We ran PBEsol on orthorhombic CsBa5Ta4Nb2O18 (space group Pmmm, orthorhombic) and found that its volume is 14 Å3/atom.
When tetragonal MgPdAs (space group I4/mmm, tetragonal) is calculated with PBEsol, the volume is 17 Å3/atom.
We ran r2SCAN on Cs4Hf3O7(O2) (space group P-1) and found that its volume is 21 Å3/atom.
We ran r2SCAN+U on orthorhombic BiMnTiO5 (space group Pbam, orthorhombic) and found that its volume is 12 Å3/atom.
When Co3Mn7O11 (space group P21) is calculated with r2SCAN+U, the volume is 12 Å3/atom.
When monoclinic K2Cu3Se3 (space group C2/m, monoclinic) is calculated with r2SCAN+rVV10, the volume is 23 Å3/atom.
We ran r2SCAN+rVV10 on Ge5Sb2Te8 (space group P-3m1) and found that its volume is 28 Å3/atom.
When hexagonal Ta2IrAl3 (space group P63/mmc, hexagonal) is calculated with r2SCAN, the volume is 15 Å3/atom.
We ran r2SCAN+rVV10 on tolovkite (IrSbS) and found that its volume is 18 Å3/atom. As measured, IrSbS (Pca21) has a volume of 18.23 Å³/atom (diffraction).
We ran r2SCAN+rVV10 on CdIn2PbP4 (space group I-4) and found that its volume is 26 Å3/atom.
When triclinic RbErBeCl6 (space group P1, triclinic) (spin-restricted) is calculated with r2SCAN+rVV10, the volume is 27 Å3/atom.
When trigonal MgCd2GeTe2Se2 (space group P3m1, trigonal) is calculated with r2SCAN+rVV10, the volume is 28 Å3/atom.
When rhombohedral InBi3 (space group R-3m, rhombohedral) is calculated with r2SCAN+rVV10, the volume is 33 Å3/atom.
When rhombohedral TiCdAl38Sb40 (space group R3m, rhombohedral) is calculated with r2SCAN+rVV10, the volume is 29 Å3/atom.
We ran r2SCAN on Na16Ga4GeTe12 (space group I23) and found that its volume is 29 Å3/atom.
We ran r2SCAN+rVV10 on tetragonal LiCdAl3Sb4 (space group P-42m, tetragonal) and found that its volume is 28 Å3/atom.
When Lu2S3 (space group R-3c) is calculated with r2SCAN, the volume is 24 Å3/atom.
We ran r2SCAN+rVV10 on As4S4 (space group C2/c) and found that its volume is 25 Å3/atom. When it is measured, the volume is 25.08 Å³/atom (diffraction).
When rhombohedral KYMg2S4 (space group R-3m, rhombohedral) is calculated with HSE06, the volume is 25 Å3/atom.
When Cu4Zn3Al (space group Im-3m) is calculated with r2SCAN, the volume is 13 Å3/atom.
When Co4Sn3Sb6S3 (space group R-3) is calculated with r2SCAN, the volume is 21 Å3/atom.
We ran r2SCAN+rVV10 on rhombohedral ZnInPS (space group R3m, rhombohedral) and found that its volume is 23 Å3/atom.
We ran r2SCAN on monoclinic Dy2GeSe (space group C2/c, monoclinic) and found that its volume is 25 Å3/atom.
We ran r2SCAN on rhombohedral SnBiAsTe (space group R3m, rhombohedral) and found that its volume is 31 Å3/atom.